DFT results

According to GGA-PBE, InAs (at a pressure of 4.5 GPa) has a computed bandgap of 0.0 eV. As measured, InAs (F-43m) has a band gap of 0.42 eV (at 2 K, by photoluminescence, on a single crystal).
According to GW (G0W0 from PBE), cubic antiperovskite Ca3NSb has a computed bandgap of 1.2 eV.
According to LDA, C40 TaSi2 [P6222, No. 180] has an average volume per atom of 14 A^3/atom. When TaSi2 (P6222) is measured, the volume is 14.47 Å³/atom (diffraction).
According to GGA-PBEsol, Ga-I has a crystal density of 6.065 g/cc, a mean NN distance of 2.480 Å, a shortest center-to-vertex distance in the Ga coordination polyhedron of 2.480 Å and a first-shell Ga bond distance (max.) of 2.778 Å. Experimentally, Ga (Cmce) has a density of 5.904 g/cm³ (orthorhombic, 302.8 K, solid).
According to GGA-PBEsol, HfTi3C4 [P4/mmm, No. 123] has a resistivity ρ at 300 K of 18 micro-ohm cm.
According to PET-MAD-S 1.6+D3(BJ) (machine-learned potential), zinc-blende ZnO (+2.25% (001) biaxial strain) has an average volume per atom of 12 A^3/atom. As measured, unstrained ZnO (P63mc) has a volume of 11.90 Å³/atom (293 K, diffraction).
According to GGA-PBEsol, bcc Ta (+1% equibiaxial strain in (001), other strain components zero) has a resistivity ρ at 300 K of 14 micro-ohm cm. Experimentally, unstrained Ta (bcc, Im-3m) has a resistivity of 13.1 μΩ cm (300 K).
At the HSE06@PBE level, AlBP2 [P3m1, No. 156] (+1% equibiaxial strain in (11-20), other strain components zero) shows a computed minimum vertical band gap of 2.022 eV.
At the GGA-PBEsol level, Cu3AgO2 [R-3m] shows an average volume per atom of 14 A^3/atom.
At the GGA-PBEsol level, Mo2TaWN2 [P4mm] shows a B0 of 338 GPa.
At the GGA-PBEsol level, Li2PtIn [F-43m, No. 216] shows a N(E) within ~0.2 eV of EF of 0.353 states/eV per atom, a mean Fermi speed of 8.804 10⁵ m/s, a modulus of rigidity (Hill average) of 24.34 GPa, an isotropic Young's modulus in the Voigt–Reuss–Hill (VRH) scheme of 66.43 GPa, a c11 of 92.54 GPa and a c12 of 76.27 GPa.
According to GGA-PBE, rock-salt RbH has a modulus of rigidity (Hill average) of 8.58 GPa, an isotropic Young's modulus in the Voigt–Reuss–Hill (VRH) scheme of 20.61 GPa, a c11 of 24.36 GPa, a c12 of 5.04 GPa and a c44 of 7.93 GPa.
At the GGA-PBEsol level, rock-salt BaS [Fm-3m] (+2.4% biaxial strain in the (001) plane) shows an average volume per atom of 33 A^3/atom. In the lab, unstrained BaS (Fm-3m) shows a volume of 32.58 Å³/atom (diffraction).
According to HSE, marcasite-type RuP2 [Pnnm, No. 58] has a computed minimum vertical band gap of 1.791 eV.
At the GGA-PBEsol level, AlInSb2 [P-4m2, No. 115] shows an average volume per atom of 32 A^3/atom.
According to r²SCAN+D3(BJ), TiNbCN [P4/mmm, No. 123] has a c13 of 136.9 GPa, a c33 of 687.9 GPa, a c44 of 183.2 GPa, a Hill-averaged Poisson ratio of 0.218, an aggregate compressional wave velocity VP of 9.420 km/s and a vt (polycrystal) of 5.655 km/s. Experimentally, TiNbCN (alloy, Fm-3m) has a Poisson's ratio of 0.22 (sound velocity).
At the r²SCAN+D3(BJ)-ATM level, WSiC2 [P3m1, No. 156] shows an E_f of 0.2 eV atom⁻¹.
At the GGA-PBEsol level, HfTaCN [P4/mmm, No. 123] shows a resistivity ρ at 300 K of 15 micro-ohm cm.
According to GGA-PBEsol, rhombohedral Sb [R-3m] (at 0.5 GPa) has a relative change in volume ΔV/V0 of -1.102 %.
At the PET-MAD-S 1.6 (machine-learned potential) level, Cu2MoRu [P4/mmm, No. 123] shows an E_f of 0.3 eV atom⁻¹.
At the GGA-PBEsol level, GaN (-1.6% (11-20) biaxial strain) shows an average volume per atom of 11 A^3/atom. As measured, unstrained GaN (P63mc) has a volume of 11.52 Å³/atom (diffraction).
According to GGA-PBEsol, InI [Cmcm, No. 63] (at a pressure of 2 GPa) has a vt (polycrystal) of 1.525 km/s and a ΘD (elastic) of 159.7 K.
According to PET-OMAD-S (machine-learned potential), Cd4TeSe3 [Cm, No. 8] has a vt (polycrystal) of 1.576 km/s and a ΘD (elastic) of 170.9 K.
According to GGA-PBEsol, Li4Zn4PN3 [P-43m, No. 215] has a vt (polycrystal) of 3.584 km/s and a ΘD (elastic) of 534.0 K.